Simulation summary

Q: What does r2SCANh give for Gd$_8$RhTa$_7$O$_{32}$ (C2, monoclinic)?
A: The r2SCANh band gap is 1.58 eV.

Task: estimate the HSE06 result for Ba3(AsO4)2 (R-3m).
Answer: volume per atom 16 Å^3/atom
When it is measured, the volume is 15.63 Å³/atom (diffraction).

Task: estimate the r2SCAN+rVV10 result for the ZnS (010) surface (Cmcm, orthorhombic).
Answer: VBM depth below vacuum (semi-local functional) 6.38 eV and χ (semilocal DFT) 3.79 eV
As measured, ZnS (phase not stated) has an ionisation energy of 7.6 eV. As measured, ZnS (zincblende, F-43m) has an electron affinity of 3.9 eV.

Task: estimate the r2SCAN result for Sr$_7$Ga$_2$Te$_8$ (R$\bar{3}$m, rhombohedral).
Answer: computed band-gap energy 0.0 eV